When Sr4Pd8Bi3Sb (Fmm2) (+1.5% biaxial strain in the (010) plane) is calculated with HSE06 hybrid DFT, the cell volume per atom is 25.1 Å^3/atom.

We ran r2SCAN meta-GGA on BaIrRhO6 (P312) (at 8 GPa) and found that its cell volume per atom is 13.7 Å^3/atom.

When zinc tungsten nitride (ZnWN2) (P63/mmc, hexagonal) is calculated with DFT (PBEsol), the cell volume per atom is 9.7 Å^3/atom.

We ran r2SCAN+D3(BJ) on hafnium zirconium platinum selenide (HfZr2PtSe8) (Pm, monoclinic) and found that its cell volume per atom is 24.2 Å^3/atom.

When intermetallic Mo3Co3Cu (R3m, rhombohedral) is calculated with DFT (PBEsol), the cell volume per atom is 12.8 Å^3/atom.

When gallium aluminum phosphide (GaAl2P3) (P3m1, trigonal) (+1.6% uniaxial strain along [0001]) is calculated with GFN1-xTB (tight binding), the cell volume per atom is 22.0 Å^3/atom.

When Se3 Te1 Ti1 W1 (P-3m1, trigonal) is calculated with r2SCAN+rVV10, the cell volume per atom is 22.8 Å^3/atom.

We ran MACE-MPA-0 (machine-learned potential) on intermetallic Ir2ZnAl (Fm-3m, cubic) and found that its cell volume per atom is 13.7 Å^3/atom.

When Ni2MnSn (Fm-3m) is measured, the volume is 13.85 Å³/atom (diffraction). We ran DFT (PBEsol) on Heusler Ni2MnSn (Fm-3m) and found that its cell volume per atom is 13.2 Å^3/atom.

We ran r2SCAN meta-GGA on γ-TiAl (P4/mmm) (-1% uniaxial strain along [001]) and found that its cell volume per atom is 16.0 Å^3/atom.

We ran DFT (PBEsol) on rocksaline MgWN2 (-1% biaxial strain in the (0001) plane) and found that its cell volume per atom is 9.5 Å^3/atom.

When Bi3Sb2Se (Immm) is calculated with r2SCAN+SOC, the cell volume per atom is 31.4 Å^3/atom.

We ran DFT (PBEsol) on intermetallic MnFeCo3Pd3 (P4mm, tetragonal) and found that its cell volume per atom is 12.5 Å^3/atom.

We ran r2SCAN meta-GGA on Mg4Sc6HfZr (I4/mmm) (+1% biaxial strain in the (001) plane) and found that its cell volume per atom is 23.7 Å^3/atom.

When Al2 Ir1 Mn2 Pt1 Zn2 (P-4m2, tetragonal) is calculated with r2SCAN meta-GGA, the cell volume per atom is 14.1 Å^3/atom.

We ran HSE06 hybrid DFT on nickel lead hydride (NiPbH6) (R-3m, rhombohedral) (+1.2% biaxial strain in the (10-10) plane) and found that its cell volume per atom is 9.3 Å^3/atom.

In experiments on Ba2SiO4 (Pnma), the volume is 15.84 Å³/atom (diffraction). When barium orthosilicate (Ba2SiO4) (P21/m, monoclinic) is calculated with MACE-MPA-0+D3(BJ) (machine-learned potential), the cell volume per atom is 17.7 Å^3/atom.

When barium nickel oxide (Ba3Ni2O6) (I4/mmm, tetragonal) (-0.8% biaxial strain in the (100) plane) is calculated with MACE-MPA-0 (machine-learned potential), the cell volume per atom is 15.8 Å^3/atom.

We ran DFT (PBEsol) on intermetallic AgRu (R-3m, rhombohedral) and found that its cell volume per atom is 14.8 Å^3/atom.

When Y4CPb2 (I4/mmm) is calculated with r2SCAN meta-GGA, the cell volume per atom is 26.6 Å^3/atom.

We ran HISS on Ta2Pt2SiGe (Pm) and found that its cell volume per atom is 15.5 Å^3/atom.

We ran optPBE-vdW on Ga2 Mg2 O2 Se3 (P-3m1, trigonal) and found that its cell volume per atom is 19.3 Å^3/atom.

We ran GFN1-xTB (tight binding) on molybdenum cobalt silicide (MoCo3Si5) (P3m1, trigonal) and found that its cell volume per atom is 14.4 Å^3/atom.

We ran PET-OMat-S (machine-learned potential) on C5 Mo1 Si2 Ti2 (P3m1, trigonal) and found that its cell volume per atom is 12.1 Å^3/atom.

When intermetallic MnRu5Sn6 (C2/m, monoclinic) is calculated with HISS, the cell volume per atom is 19.5 Å^3/atom.

We ran DFT (PBEsol) on intermetallic Ni3Mg (I4/mmm, tetragonal) and found that its cell volume per atom is 11.7 Å^3/atom.

We ran r2SCAN meta-GGA on intermetallic LiTaRhTl (F-43m, cubic) and found that its cell volume per atom is 16.0 Å^3/atom.

When intermetallic MnFe2PtNi2 (P2/m, monoclinic) is calculated with DFT (PBEsol), the cell volume per atom is 11.9 Å^3/atom.

When Cs5AuO2Te (P4/mmm) (-1.5% uniaxial strain along [001]) is calculated with DFT (PBEsol), the cell volume per atom is 37.4 Å^3/atom.

Experiment gives Ba3In2O6 (I4/mmm) a volume of 17.33 Å³/atom (diffraction). We ran PET-OMat-S (machine-learned potential) on barium indium oxide (Ba3In2O6) (I4/mmm, tetragonal) and found that its cell volume per atom is 18.1 Å^3/atom.

We ran vdW-DF2 on Ag2 Ba1 Ge1 Si1 (I4mm, tetragonal) and found that its cell volume per atom is 25.7 Å^3/atom.

In experiments on C28H24N2O4S4 (P-1) at ambient pressure, the volume is 10.78 Å³/atom (296 K, diffraction). When C28H24N2O4S4 (P-1, triclinic) (at 0.5 GPa) is calculated with HSE06+D3(BJ), the cell volume per atom is 9.8 Å^3/atom.